Formula & Symmetry & Case & Functional & Remark & Result & expt. \\
\hline
PdSi$_2$Ti & P2$_1$/m, #11 & (010) surface plane, 5.3 Å thick film & r2SCAN & - & mean distance to the nearest neighbour 2.431 Å; distance between the film's outermost nuclei 3.988 Å; shortest distance between two atoms 2.364 Å & - \\
Au & Fm-3m & (311) surface, 6.2 Å film & PBEsol & - & surface energy 1.20 J/m² & Au (Fm-3m): mean surface energy 1.41 J/m² (at melting point, in vacuum, zero creep) \\
face-centered cubic Rh & - & (311) surface plane, 11.4 Å thick film & PBE & - & work function 4.84 eV & Rh (fcc, Fm-3m): work function 4.98 eV (298 K) \\
berndtite (S$_2$Sn) & P-3m1, #164 & isolated sheet, 2 monolayers & PBE+D3(BJ) & - & electron affinity 5.24 eV & S2Sn (P-3m1): electron affinity 4.16 eV (single crystal, 300 K, slight surface contamination, possible band bending, XPS and IPES) \\
CdMg$_7$S$_6$Te$_2$ & P3m1, #156 & Au$_{\mathrm{Mg}}$ defect (site 3 of 7), doped with 14.3% gold & WC & doubtful & net spin moment of the cell 0.035 μB; largest spin moment on one atom 0.010 μB & - \\
HfO$_8$SiTi$_2$ & Pm, #6 & - & revPBE & - & hole mass (harmonic mean over directions) 1.863 m_e & - \\
1T-Se$_2$Ti & P-3m1, #164 & As$_{\mathrm{Se}}$ defect, 1/18 substitution & rev-vdW-DF2 & - & substitution energy 1.42 eV & - \\
α-Cl$_3$Mo & - & - & HSE06@PBE & - & computed widest gap near the Fermi level 2.773 eV; computed gap between filled and empty levels 2.773 eV; largest spin moment on one atom 1.539 μB & - \\
C$_3$HfTa$_2$ & P-3m1, #164 & - & LDA & - & density of states within about 0.4 eV of the Fermi level 0.288 states/eV per atom & - \\
ordered Na$_{0.5}$Li$_{2.5}$P & P3m1, #156 & (11-20) surface plane, 10.8 Å thick film & HSE06 & - & ionization potential 3.83 eV & - \\
NaO & P31m, #157 & - & r2SCAN & - & lattice constant a 6.143 Å; lattice constant c 4.427 Å & - \\
beta-InSe & - & isolated sheet, 2 monolayers & PBE+D3(BJ) & - & cleavage energy 0.30 J/m² & - \\
L12 Pt3Fe & Pm-3m & (111) surface, 4.5 Å film & vdW-DF-cx & not the ground state & density of states within about 0.2 eV of the Fermi level 1.197 states/eV per atom; spin polarisation near the Fermi level -25.09 %; largest spin moment on one atom 3.240 μB & - \\
HfS$_8$Sn$_2$Zr & Pm, #6 & isolated sheet, 2 monolayers & PBE+D3(BJ) & - & electron affinity 5.34 eV & - \\
α-CaF$_2$ & - & neutral F$_{\mathrm{i}}$ defect, calculated in a cell of 24 atoms & PBE+rVV10L & - & computed widest gap near the Fermi level 7.191 eV; computed gap between filled and empty levels 0.000 eV & undoped CaF2 (Fm-3m): band gap 12.0 eV \\
NaCl-type InTe & - & - & PET-OMAD-S (machine-learned potential) & - & volume 29.0 Å³ per atom & volume 29.22 Å³/atom (diffraction) \\
ordered InP$_{0.5}$Sb$_{0.5}$ & R3m, #160 & - & MACE-MPA-0 (machine-learned potential) & - & lowest optical phonon at the zone centre (negative if imaginary) 42.99 cm⁻¹ & - \\
GeMn$_8$Ru$_4$Si$_3$ & P-43m, #215 & - & rev-vdW-DF2 & doubtful & net moment 0.50 μB per atom & - \\
GeO$_4$Th & I4$_1$/a, #88 & (001) surface plane, 14.3 Å thick film & LDA & - & computed band gap 3.78 eV & - \\
B1 AlN & - & (001) surface plane, 16.2 Å thick film & PBE+D4 & doubtful: it includes the strain energy of another functional's geometry & surface energy 2.00 J/m² & - \\
HfTiS2Se2 & Pm & - & r2SCAN+rVV10 & doubtful: it includes the strain energy of another functional's geometry & energy of formation -1.56 eV per atom & - \\
Ag3Zn3Ge2 & Pmm2 & neutral Zn vacancy (site 2 of 2), 32-atom cell & PBE & doubtful & density of states within about 0.4 eV of the Fermi level 0.288 states/eV per atom & - \\
LiNH2O3 & P21/c & - & rev-vdW-DF2 & doubtful & mean electron mass 7.74 electron masses & - \\
GeO$_8$Si$_2$W & I-42m, #121 & - & LDA & doubtful: it includes the strain energy of another functional's geometry & energy of mixing from SiGeO4 and SiWO4 in the P-4m2 structure 28.34 meV/atom & - \\